crystal & space group & system & theory & remark & result & experiment \\
\hline
CaCd$_{2}$P$_{2}$ & P$\bar{3}$m1, no. 164 & - & a fit to the RPA's screening (on r2SCAN's bands) & - & inverse range of the screening 1.25 Å⁻¹ & - \\
BaRu$_{2}$Sb$_{2}$(001) & I4/mmm, no. 139 & - & r2SCAN+rVV10 & - & surface energy 0.78 J/m² & - \\
ordered In$_{0.5}$Ga$_{0.5}$O & R$\bar{3}$m, no. 166 & He interstitial (He$_\text{i}$) & r²SCAN & - & binding energy of one added He atom -2.18 eV; volume that one added He atom takes up 6.0 Å³; change of the cell's net moment with one He atom added 0.00 μB & - \\
Sc$_{2}$C & P$\bar{3}$m1, no. 164 & - & r²SCAN & - & density 3.13 g/cm³; energy above competing phases 26 meV/atom; cohesive energy 5.77 eV/atom; states at Fermi level 0.44 per eV per atom & - \\
CrSnAsO$_{6}$ & P312, no. 149 & - & r2SCAN+U & - & formation energy -1.85 eV per atom & - \\
Mo & Im-3m & dilute Sc solute & LDA & - & heat of solution of Sc on Mo's site -0.37 eV; heat of solution of Sc on Mo's site at saturation -0.24 eV; change of volume by one atom of Sc on Mo's site 2.2 Å³ & - \\
SrPd2Zn3 & Cmcm & (100) surface & r²SCAN & on (100), with the saddle 0.55 eV below the gas & barrier to splitting gaseous H2S in r2SCAN 0.00 eV & - \\
MnNb$_{2}$O$_{6}$ & Pbcn, no. 60 & - & r2SCAN+rVV10 & - & volume 11.6 Å³ per atom & volume 11.73 Å³/atom (diffraction) \\
Cd2ZnSe2S & Cmc21 & - & HSEsol & - & theoretical band gap 1.92 eV & - \\
hexagonal Al3Ni2Er & P6/mmm, no. 191 & - & BEEF-vdW & 4f moments left out & net magnetic moment 0.00 μB per atom & - \\
LiInSe2 & Pna21 & (010) surface, atoms: as cut & DD-RSH-CAM, as a correction to r2SCAN & - & ionisation energy by DD-RSH-CAM 6.27 eV; electron affinity by DD-RSH-CAM 2.97 eV & - \\
ZnBeO2 & I-42d & - & DD-r2SCANH with spin-orbit coupling & - & theoretical band gap 6.03 eV & - \\
perovskite SmTiO$_{3}$ & - & - & HSE & 4f moments left out & net magnetic moment 0.20 μB per atom & - \\
ordered Ag$_{2}$Te$_{0.5}$Se$_{0.5}$ & P2$_{1}$, no. 4 & - & r²SCAN & - & net magnetic moment 0.00 μB per atom & - \\
Ti$_{2}$Al$_{3}$C$_{4}$ & P6$_{3}$/mmc, no. 194 & - & r²SCAN & - & shear modulus 156 GPa; Young's modulus 374 GPa & - \\
ordered Mg$_{0.8}$Cd$_{0.2}$Te & P3m1, no. 156 & - & DD-RSH-CAM with spin-orbit coupling & - & theoretical excess of the least direct gap over the band gap by DD-RSH-CAM 0.00 eV & - \\